Calculations on monoclinic Bi3Fe2GaO9 (bismuth iron gallium oxide) (Cc) with r2SCAN+U yield a maximum longitudinal piezoelectric stress coefficient of 5.06 C/m², a maximum longitudinal piezoelectric strain coefficient of 114.1 pC/N, a highest piezoelectric charge constant in shear of 222.4 pC/N, a hydrostatic charge constant (dh) of 29.4 pC/N and a highest e31,f of a substrate-clamped film of 6.79 C/m².
With r2SCAN, we obtain for a (100)-oriented surface of orthorhombic CuGe2P3 (Imm2) a surface energy per unit area of 0.86 J/m².
With r2SCAN, we obtain for Ba2Pd(PO4)2 (C2/m) an atomic volume of 16.4 A^3/atom.
Calculations on YCl3 (R-3c) with r2SCAN yield a net magnetization of 0.00 μB/atom.
Calculations on triclinic As3Cd3Hg3Se12SnTl (P1) with r2SCAN+rVV10 yield a bulk modulus of 25 GPa.
Calculations on rhombohedral BiFeO6SrTi (R3) with r2SCAN+U yield a mass density of 6.65 g/cm³ and an energy above the lowest-energy combination of other phases of 21 meV/atom.
With DD-r2SCANH with spin-orbit coupling, we obtain for CsGa3S5 (P21/c) a bandgap difference (lowest direct − fundamental, DD-r2SCANH) of 0.01 eV.
In the lab, BaCu2Ge2O7 (Pnma) shows a volume of 13.83 Å³/atom (diffraction). With r2SCAN+U, we obtain for orthorhombic BaCu2Ge2O7 (Pnma) an atomic volume of 13.9 A^3/atom.
Measurements on CuAlTe2 (chalcopyrite, I-42d) find a thermal conductivity of 0.032 W/(cm K). Calculations on CuAlTe2 (P-4m2) (temperature: 300) with r2SCAN yield a r2SCAN-BTE phonon thermal conductivity at 300 K, maximised over all directions of 13.96 W/mK, a r2SCAN-BTE orientationally averaged lattice thermal conductivity at 300 K in the isotopically pure limit of 13.29 W/mK, a Γ_4ph/Γ_total of heat-carrying phonons at 300 K (r2SCAN, BTE) of 18.6 %, a phonon mean free path at 50% cumulative lattice thermal conductivity at 300 K (BTE, r2SCAN) of 103.2 nm, a κ_lat along the a axis at 300 K from the phonon Boltzmann equation in r2SCAN of 13.96 W/mK and a lattice thermal cond. κ_latt ∥ b (T = 300 K, r2SCAN, Boltzmann eq.) of 13.96 W/mK.
Calculations on the (0001) surface of LiAsP2S6 (R3) with r2SCAN yield a surface energy per unit area of 0.03 J/m².
Calculations on Y3Zn2Al2Si4 (P63/mmc) with r2SCAN yield an atomic volume of 19.7 A^3/atom.
With r2SCAN+U, we obtain for orthorhombic Nb2VO4 (niobium vanadium oxide) (Pnnm) (remark: without LO-TO splitting) a top zone-centre optical mode of 716 1/cm.
With r2SCAN, we obtain for monoclinic SrLa4O6 (strontium lanthanum oxide) (C2/m) a mass density of 6.07 g/cm³, a cohesion energy of 6.29 eV per atom and an electronic DOS g(EF) of 0.406 per eV per atom.
With r2SCAN, we obtain for Ag4Zn (I4/m) a formation energy per atom of -0.01 eV per atom.
Calculations on Sc4Mo5C9 (P-6m2) (spin-orbit: if heavy) with linear response in r2SCAN yield a λ of 1.79.
Calculations on trigonal SrCaScN2 (strontium calcium scandium nitride) (P3m1) with r2SCAN yield a bulk modulus of 56 GPa.